Crystal	Space group	System	measured	Functional	Remark	Result
Al6WTa	C2/m	-	-	PBEsol	-	density of states within about 0.2 eV of the Fermi energy 0.400 states/eV per atom
ZrNbF6	Fm-3m	+1% biaxial strain in the (111) plane	-	TPSS	-	theoretical energy gap 0.00 eV
GeSi2O6	C2	+2% uniaxial strain along [001]	-	PET-OMAD-S (machine-learned potential)	-	lowest zone-centre optic mode frequency (negative when imaginary) 119.5 cm⁻¹
Mn5O8	C2/m	-	-	LDA	-	net magnetic moment μ 0.08 μB/atom
Sn8AuNi	C222	on the lattice of PdAuSn8	-	PBEsol	-	density of states within about 0.2 eV of the Fermi energy 0.404 states/eV per atom
HfOs	Pm-3m	-1% biaxial strain in the (111) plane	unstrained HfOs (Pm-3m): volume 16.99 Å³/atom (diffraction)	rev-vdW-DF2	-	V/N 16.7 Å³/atom
CrTa2C2	R-3m	-	-	PBEsol	-	V/N 11.6 Å³/atom
Ir2CoAl3	C2/m	-2.4% uniaxial strain along [010]	-	PBEsol	-	density of states within about 0.4 eV of the Fermi energy 0.306 states/eV per atom; spin polarisation in the vicinity of the Fermi level 13.48 %; largest atomic spin magnetic moment 0.289 μB; E(ε) − E(0) 5.661 meV atom⁻¹; σ (uniaxial, tension positive) -6.231 GPa
Ga2AlAs3	P3m1	+2% uniaxial strain along [11-20]	-	HSE06	-	theoretical smallest valence-to-conduction band gap at the same k-point 1.443 eV
TiZr2Pb3O9	Pm	-1.6% biaxial strain in the (010) plane	-	r2SCAN	-	E(ε) − E(0) 5.748 meV atom⁻¹; average in-plane stress (tensile positive) -3.994 GPa
AlInS3	R3c	+2% biaxial strain in the (0001) plane	-	GLLB-SC	-	direction-averaged hole mass mh (harmonic mean) 0.782 m₀
NiCoFe2	Cmcm	-	-	PBEsol	-	formation energy per atom 0.02 eV atom⁻¹
ReSSe	P6_3mc	at 2 GPa	-	r2SCAN	doubtful: the k-mesh, or the interpolation on it, may be too coarse	density of states within about 0.2 eV of the Fermi energy 0.680 states/eV per atom
Co2SeO4F2	C2/c	-	-	PBE+U	-	formation energy per atom -1.56 eV atom⁻¹
VMnAsP	P3m1	at 1.5 GPa	-	PBEsol	-	density of states within about 0.2 eV of the Fermi energy 0.701 states/eV per atom; mean Fermi velocity ⟨vF⟩ 2.292 10⁵ m/s; spin polarisation in the vicinity of the Fermi level 1.42 %; largest atomic spin magnetic moment 1.756 μB
rock-salt PbSe	Fm-3m	at 1 GPa	PbSe (Fm-3m) at ambient pressure: melting point 1065 °C (congruent, liquidus maximum at 50.005 at.% Se)	r2SCAN	-	melting temperature 1443 K
In3AlO6	R3	-	-	HSE06@PBE	-	theoretical energy gap 3.54 eV
ordered InP0.6As0.4	R3m	-	InP0.6As0.4 (alloy, F-43m): band gap 0.93 eV (film, 4 K, photoluminescence)	HSEsol	-	theoretical energy gap 0.55 eV
AlB7P8	Imm2	at 1 GPa	-	PBE+D3(BJ)	-	V/N 15.6 Å³/atom
NiLaSi	I4_1md	-2% biaxial strain in the (001) plane	-	MACE-MPA-0 (machine-learned potential)	-	E(ε) − E(0) 4.900 meV atom⁻¹; average in-plane stress (tensile positive) -1.906 GPa
ordered Hf0.75Zr0.25N	P-1	C2/m order with 42% unlike pairs	-	LDA	-	theoretical energy gap 0.00 eV
FeBiSc2O6	Cm	-	-	B3LYP	-	net magnetic moment μ 0.50 μB/atom
Nb2TaC3	Amm2	-	-	SevenNet-l3i5 (machine-learned potential)	-	formation energy per atom -0.15 eV atom⁻¹
Sn2CGe	P3m1	-	-	MACE-MPA-0 (machine-learned potential)	-	G_Hill 24.82 GPa; Young's modulus (Voigt–Reuss–Hill average) 66.49 GPa; elastic modulus C11 99.43 GPa; elastic modulus C12 51.15 GPa; elastic modulus C13 50.80 GPa; elastic modulus C33 119.2 GPa